Calculated properties

Within MS2, TaWMo2P4 (space group Pmm2, No. 25) (biaxially strained by +0.8% in the (001) plane) is found to have a DOS within ~0.2 eV of E_F of 0.374 states/eV per atom. Within DFT-PBEsol, YSc2Al2N5 (space group R-3m, No. 166) (R3m site ordering, fraction of unlike pairs = 40%) is found to have a relative energy vs. the R3m ordering with 20% heteroatomic pairs of -8.150 meV/atom. BaHgPb (space group C2/m, No. 12) (biaxially strained by +3% in the (001) plane) was studied in DFT-r2SCAN, where its longest Pb bond length in the first coordination shell equals 3.351 Å and its relative change in the (001) interplanar spacing equals -1.435 %. MnP-type iron monophosphide (biaxially strained by -1% in the (010) plane) was studied in DFT-PBE, where its maximum local spin moment equals 0.651 μB and its average of the two in-plane principal stresses (tension taken as positive) equals -4.228 GPa. When unstrained FeP (MnP-type orthorhombic, helimagnetic, Pnma) is measured, the ordered moment is 0.37 μB (for Fe, neutron diffraction). Au2Cu2InSn (space group I4mm, No. 107) (strained +1.12% in shear between [110] and [001]) was studied in PBE+D3(BJ), where its DOS within ~0.2 eV of E_F equals 0.306 states/eV per atom. Within DFT-r2SCAN, BaNiGeO4 (space group P212121, No. 19) is found to have a calculated band gap on the k-point mesh, which may exceed the true gap (0 if below 0.1 eV) of 1.94 eV. Within DFT-r2SCAN, zirconium disulfide (space group P21/c, No. 14) is found to have a calculated minimum vertical band gap of 1.262 eV. MnCdZn2O4 (space group Pm) was studied in MACE-MPA-0 (machine-learned potential), where its lowest optical phonon frequency at Γ (imaginary shown as negative) equals 65.77 cm-1. SrAl2PbO6 (space group P4/mmm, No. 123) was studied in DFT-PBE (remark: doubtful: it includes the strain energy of another functional's geometry), where its heat of formation equals -2.13 eV per atom. Within rev-vdW-DF2, zinc telluride (space group F-43m, No. 216) is found to have an incompressibility of 45 GPa. In experiments on it, the bulk modulus is 51 GPa. antiperovskite Ca3SnO (space group Pm-3m, No. 221) was studied in SevenNet-l3i5 (machine-learned potential) (remark: without LO-TO splitting), where its top zone-centre optical mode equals 283 cm-1. Lu2Co17B3 (space group R-3m) was studied in DFT-PBE, where its volume per atom equals 11.7 Å^3/atom. TaPO (space group P21/c, No. 14) was studied in MACE-MPA-0 (machine-learned potential), where its heat of formation equals -1.52 eV per atom. Within TPSS, HfTiSi2 (space group R-3m, No. 166) is found to have a DOS within ~0.2 eV of E_F of 0.243 states/eV per atom and a mean magnitude of the group velocity on the Fermi surface of 3.995 10⁵ m/s. MnNiSb2 (space group P-3m1, No. 164) was studied in SevenNet-l3i5 (machine-learned potential) (remark: not the ground state), where its heat of formation equals -0.15 eV per atom. CoNi2Si6 (space group Immm, No. 71) (under an applied pressure of 10 GPa) was studied in DFT-r2SCAN, where its volume per atom equals 12.1 Å^3/atom.